Simulation summary

lonsdaleite Si, under biaxial strain of +3.6% in the (0001) plane, other dimensions fixed
functional: WC
computed direct band gap: 0.430 eV
lab value: unstrained Si (Fd-3m): smallest direct gap = 3.5 eV (single crystal, approximate)

CdZn3S2Se2 (R3m), +1.2% biaxial strain in the (11-20) plane
functional: HSE06
computed direct band gap: 2.235 eV

Y2ZrO5 (Cmcm, No. 63)
functional: B3LYP
computed direct band gap: 6.305 eV

MoSSe (P-3m1, No. 164), biaxially strained by -4.5% in the (0001) plane
functional: HSE06@PBE
computed direct band gap: 2.087 eV

anatase-type ZrO2, biaxially strained by -1% in the (110) plane
functional: GW (G0W0@PBE)
computed direct band gap: 5.852 eV
lab value: unstrained ZrO2 (monoclinic, P21/c): smallest direct gap = 5.3 eV (electron energy loss spectroscopy)

Cd6ZnS7 (Cm, No. 8)
functional: PBEsol
computed direct band gap: 1.086 eV

WMoSeTe3 (P3m1, No. 156), P = 1 GPa
functional: GW (G0W0@PBE)
remark: doubtful
computed direct band gap: 1.073 eV

rhombohedral perovskite KNbO3, uniaxial [0001] strain of +2%
functional: HSE06@PBE
computed direct band gap: 5.311 eV